Within VASP (LAK), AlSb grown cation-first on Ga3InAs2Sb2 that is strained by +0% (remark: positive if it keeps its carrier in the second material) is found to have a VBO of 0.114 eV and a CBM offset of 0.852 eV.
a monoclinic Ba3 N1 P1(001) slab [P21/c] was studied in r2SCAN+rVV10, where its surface energy equals 0.54 J/m^2.
HfO2: polar orthorhombic HfO2 with 1 Al, 1 La and 1 O added, and 2 Hf removed, in charge state −2, structure c0a708 was studied in our DFT code (PBEsol), where its net change in energy since the start equals -0.76 eV.
Within r2SCAN+rVV10, monoclinic C2 K1 Te2 Th2 [C2/m] is found to have a theoretical density of 7.03 g/cm^3, an energy relative to the most stable decomposition products of 8 meV per atom, an atomization energy per atom of 5.92 eV per atom and an electronic DOS g(E_F) of 0.22 per eV per atom.
tetragonal Bi1 Cl1 La2 O4 [P4/mmm] was studied in HSE, where its calculated minimum vertical gap between the valence and conduction bands equals 4.17 eV.
Within r2SCAN+rVV10, a monoclinic Te3 Zr4(10-3) slab [C2/m] is found to have a surface energy of 0.62 J/m^2.
Si, doped with 10^19.47 cm⁻³ Ga, grown at 1000 °C was studied in HSE (25% exact exchange in Si, 33% in Ge) defect energies with mass action, where its base-10 logarithm of the hole concentration per cm³ equals 19.47, its compensating charge density (log10 of the value in cm⁻³) equals 12.33 and its solute supersaturation Δμ equals -0.120 eV.
CsRbK2F4 [P4/mmm] was studied in BEEF-vdW, where its formation energy equals -2.79 eV per atom.
Within VASP (PBE), ⅓ As + ⅓ H + ⅓ P on Si(111) at +0.7% strain is found to have an E_grafting of -0.165 eV per site, a surface ionization potential of 5.03 eV and an E_vac − E_CBM of 4.50 eV.
trigonal Cu2 P2 Th1 [P-3m1] was studied in r2SCAN+rVV10, where its magnetization M equals 0.00 Bohr magnetons per atom.
trigonal Cs3Tl2Cl9 (cesium nonachlorodithallate(III)) [P-3m1] was studied in r2SCAN+rVV10, where its formation energy equals -1.63 eV per atom.
Within HSE06 trap levels in multiphonon rate equations with Poisson's equation, threefold F in HfO2, 4 nm on 1.205 nm of SiO2 with a dipole of +0.4 V is found to have a log₁₀(ΔV_th/mV) of -0.242.
Within our DFT code (r2SCAN), a crystal of BAs grown at anion share 0.5 and a temperature of 900 °C, with zinc doping of 10^20.05 per cm³ is found to have a base-10 logarithm of the hole concentration per cm³ of 20.05, an acceptor transition level relative to the VBM of 0.0823 eV, a log10 of the solid solubility limit in atoms/cm³ of 14.71 and a solute supersaturation Δμ of 1.69 eV.
Within our DFT code (LDA, charged gate), H|Ge2Si1|H at −0.48% strain with 25×10¹² electrons per cm² is found to have a V_g of 2.76 V and a capacitance-equivalent SiO₂ thickness of 1.67 nm.
Within r2SCAN+D4, rhombohedral Br2 C1 Sc2 [R-3m] is found to have a magnetization M of 0.00 Bohr magnetons per atom.
Measurements on Li2CO3 (C2/c) find a volume of 9.73 Å³/atom (diffraction). Within r²SCAN, hexagonal Li2CO3 (lithium carbonate) [P63/mcm] is found to have a volume per atom of 8.0 A^3/atom.
BaLa4Y5 [P-6m2] was studied in GGA-PBE, where its theoretical density equals 5.22 g/cm^3, its energy relative to the most stable decomposition products equals 53 meV per atom, its atomization energy per atom equals 3.93 eV per atom and its electronic DOS g(E_F) equals 1.68 per eV per atom.
a cubic Ac1 In3(111) slab [Pm-3m] was studied in r2SCAN+rVV10, where its work function equals 3.40 eV.
Within r²SCAN, HfPd2Au [I4/mmm] is found to have a theoretical density of 14.82 g/cm^3, an energy relative to the most stable decomposition products of 3 meV per atom, an atomization energy per atom of 5.26 eV per atom and an electronic DOS g(E_F) of 0.30 per eV per atom.
Within r²SCAN, monoclinic Bi2 Cu1 K1 S4 [P2/m] is found to have a calculated band gap E_g of 0.71 eV.
K2LiAlCl6 [P-3m1] was studied in r2SCAN+rVV10, where its calculated minimum vertical gap between the valence and conduction bands equals 5.25 eV.
GaAs doped to 10^18.1 cm⁻³ with zinc, grown at 1000 °C in 10^−2 bar of hydrogen with the anion chemical potential a fraction 0 of the way from the anion-poor to the anion-rich limit, and subsequently annealed at 500 °C was studied in VASP (PBEsol with hybrid band edges), where its base-10 logarithm of the hole concentration per cm³ equals 18.05, its acceptor transition level relative to the VBM equals 0.0223 eV, its compensating charge density (log10 of the value in cm⁻³) equals 14.52 and its solute supersaturation Δμ equals -0.764 eV.
Within r²SCAN, Rh4As2P3Te3 [R3] is found to have a formation energy of -0.55 eV per atom.
a rhombohedral Li3 Pt2(01-12) slab [R-3m] was studied in GGA-PBE, where its surface energy equals 0.77 J/m^2.
In experiments on BiPO4 (phase not stated), the band gap is 3.85 eV. Within DD-r2SCANH with spin-orbit coupling, BiPO4 [Pbcn] is found to have a calculated band gap E_g of 4.61 eV.
tetragonal PdF4 (palladium tetrafluoride) [I41md] was studied in a learned potential, on slabs that it relaxed and DFT didn't, where its mean surface energy γ of the equilibrium morphology (slabs relaxed by ML force field, not by DFT) equals 0.67 J/m^2, its area fraction of the dominant facet family in the Wulff shape (MLIP-relaxed slabs, no DFT relaxation) equals 48 %, its flatness of the Wulff polyhedron based on surface slabs relaxed only with a machine-learned force field equals 1.04, its Wulff shape elongation (MLIP-relaxed slabs, no DFT relaxation) equals 1 and its sphericity of the equilibrium crystal shape from slabs relaxed with a machine-learning potential rather than DFT equals 0.93.
D022-MgAl3 was studied in r²SCAN, where its volume per atom equals 17.3 A^3/atom.
A hydrogen interstitial defect in monoclinic Cl2 S2 Ta1 [C2/m] was studied in the study of a defect (r2SCAN+rVV10, against HSE06's band edges), where its E_form (mid-gap Fermi level, growth conditions favoring the defect) equals 1.40 eV and its formation energy of H_i⁺ at the VBM equals 1.64 eV.
tetragonal Hf1 O8 Po1 Si2 [I-4m2] (gap: HSE06, wavelength: 589, thickness: 500) was studied in r2SCAN with independent particles and HSE06's gap, at 589 nm, where its real part of the refractive index at 589 nm (provided the direct gap exceeds the photon energy) equals 2.04 and its birefringence Δn at 589 nm for a photon energy below the direct gap equals 0.052.
a rhombohedral Ge1 Pb1 Te2(10-17) slab [R3m] was studied in r2SCAN+rVV10, where its surface energy equals 0.37 J/m^2.
tetragonal Al1 B2 Mo2 [P4/mbm] was studied in GGA-PBEsol, where its calculated band gap E_g equals 0.00 eV.
Na vacancy in NaYTiO4 [P-421m] was studied in r2SCAN+rVV10, against HSE06's band edges, where its position of the defect's donor level below E_CBM equals 3.26 eV, its defect acceptor level above the valence band edge equals 1.03 eV and its deepest defect energy level (above the VBM or below the CBM, whichever is closer) equals 1.03 eV.